[optPBE-vdW] AsNb8P7 (Amm2): density of states within about 0.4 eV of the Fermi energy = 0.302 states/eV per atom
[r2SCAN meta-GGA] PtRh2S4 (I41/amd), Xe_i⁰ center, 28-atom cell: density of states within about 0.4 eV of the Fermi energy = 0.372 states/eV per atom
[DFT-LDA] calcium dioxide (Immm): calculated bandgap energy = 1.89 eV
[r2SCAN meta-GGA] Y3AuZn2 (P4/mmm): density of states within about 0.4 eV of the Fermi energy = 0.648 states/eV per atom
[MACE-MPA-0 (machine-learned potential)] Zr2Sn (Pnma): lowest Γ-point phonon frequency excluding acoustic modes (imaginary reported as negative) = 48.55 cm-1
[v2-sregTM] V3W (Cmcm), (001) slab, 8.5 Å film (remark: doubtful): density of states within about 0.2 eV of the Fermi energy = 1.336 states/eV per atom
[AM05] C8Si5Ta3 (P3m1), Nb_Ta center (site 1 of 3), 11.1% Nb: density of states within about 0.4 eV of the Fermi energy = 0.315 states/eV per atom
[HSE06 hybrid DFT] GaRu2Sc4Zn (R-3m), (11-20) slab, 6.9 Å film: calculated bandgap energy = 0.00 eV
[DFT (PBEsol)] SiTi2 (P-62m): mean atomic volume = 15.4 A^3/atom
[optB88-vdW] titanium (C2/m), Sc_Ti center (site 1 of 2), 1 in 36 (remark: doubtful: it includes the strain energy of another functional's geometry): energy of substitution = 0.31 eV
[rVV10] Ga4SSe3 (Pmc21), atomically thin sheet, 2 layers: calculated lowest direct bandgap = 1.269 eV
[r2SCAN meta-GGA] BaSnRhGe2 (Fmm2): θ_D^el = 268.3 K
[PET-OMat-S (machine-learned potential)] CsI5Tl4 (Immm): lowest Γ-point phonon frequency excluding acoustic modes (imaginary reported as negative) = 13.89 cm-1
[BEEF-vdW] Al2In6N5P3 (P1), Ge_Al center (next to 1 N), 1 in 4: density of states within about 0.4 eV of the Fermi energy = 0.090 states/eV per atom
[DFT-LDA] Ge2LaPtRh (P4/nmm): density of states within about 0.2 eV of the Fermi energy = 0.474 states/eV per atom
[HSE06+D3] TlOCl (Pmmn), sheet, 3 layers: conduction band minimum below the vacuum level = 6.31 eV
[optPBE-vdW] AlCu2InTe4 (I-42m), (100) slab, 15.2 Å film: ionization energy = 4.61 eV
[r²SCAN+SOC] Bi3C2NSc9 (P-3m1): formation energy = -0.89 eV atom⁻¹
[DFT (PBEsol)] BaSr3Zn2 (C2/m), H_i⁰ center, 36-atom cell: density of states within about 0.4 eV of the Fermi energy = 1.193 states/eV per atom
[r2SCAN meta-GGA] Co5WSi4 (P4/mmm): magnetization M = 0.42 Bohr magnetons per atom
[r2SCAN meta-GGA] GeSiO4 (Cmmm), As substituting for O (next to 2 Ge and 1 Si), 1 in 32: energy of substitution = 10.26 eV
[r2SCAN meta-GGA] LiCaUF8 (I-4): max. atomic spin moment m_s = 1.009 μ_B
[DFT (PBEsol)] Pb4S2SeTe (C2): calculated HOMO-LUMO gap = 0.142 eV
[HSE06+D3(BJ)] orpiment (diarsenic trisulfide) (P21/c), Sb_S center (site 1 of 3), 1 in 24 (remark: doubtful): calculated width of the largest electronic gap close to E_F = 1.095 eV; vs lab value: undoped As2S3 (orpiment, P21/c): band gap 2.6 eV (approximate)
[HSE06 hybrid DFT] monoclinic ScOF (P21/c), (010) surface, 7.7 Å film: calculated bandgap energy = 3.54 eV
[DFT (PBEsol)] IrMgZn (I4mm), (110) slab, 13.3 Å film: density of states within about 0.2 eV of the Fermi energy = 0.427 states/eV per atom
[HISS] AlC2Zr3 MAX phase, Bi_Zr center (6-fold site), 1 in 18: density of states within about 0.4 eV of the Fermi energy = 0.224 states/eV per atom
[HSE06 hybrid DFT] PbSn2Te3 (Immm) (remark: doubtful: it includes the strain energy of another functional's geometry): formation energy = -0.33 eV atom⁻¹
[DSH] BN (P-6m2), Au substituting for B (site 1 of 2), 5.56% Au (remark: doubtful): calculated width of the largest electronic gap close to E_F = 3.083 eV; vs lab value: undoped BN (P-6m2): optical gap 6.04 eV (deep-UV cryogenic micro-photoluminescence of the exciton)
[HSE06 hybrid DFT] Cu2GaInSe2Te2 (C2), (100) slab, 5.9 Å film: calculated lowest direct bandgap = 1.690 eV
[WC] Al2CuNi2Pt (P4mm) (remark: doubtful: it includes the strain energy of another functional's geometry): formation energy = -0.43 eV atom⁻¹
[DFT (PBEsol)] Ga2NiV (P4/mmm), (110) slab, 5.7 Å film (remark: doubtful): work function φ = 4.56 eV